Simulation summary

formula & symmetry & case & functional & remark & result & experimental value \\
\hline
scheelite scandium orthovanadate & - & (001) biaxial strain, ε$_{∥}$ = +1%, ε$_{⊥}$ = 0 & HSE06 & - & computed smallest direct gap 4.061 eV; energy relative to the unstrained cell 2.572 meV/atom; mean in-plane stress, positive in tension 4.260 GPa & unstrained ScVO4 (I41/amd): optical gap 3.49 eV (77 K, lowest band of the luminescence excitation spectrum) \\
tetragonal CaCuO$_{2}$ & P4/mmm, tetragonal & +3.6% [001]/[100] shear strain & rMS-RPBEl & - & density of states within about 0.2 eV of the Fermi level 0.176 states/eV per atom; mean Fermi velocity 6.796 10⁵ m/s; energy relative to the unstrained cell 1.687 meV/atom; shear stress 1.274 GPa & - \\
monoclinic niobium oxydiiodide (NbOI$_{2}$) & C2/m, monoclinic & - & MACE-MPA-0+D3(BJ) (machine-learned potential) & without LO-TO splitting & top optical phonon 340 cm-1 & NbOI2 (C2): highest zone-centre phonon 612 cm⁻¹ (Raman) \\
hexagonal FePdNi$_{6}$ & P$\bar{6}$m2, hexagonal & - & EAM (force field) & - & shear modulus (Hill average) 59.47 GPa; Young's modulus (Hill average) 157.6 GPa; elastic constant C11 258.6 GPa; elastic constant C12 136.2 GPa; elastic constant C13 79.29 GPa; elastic constant C33 251.9 GPa & - \\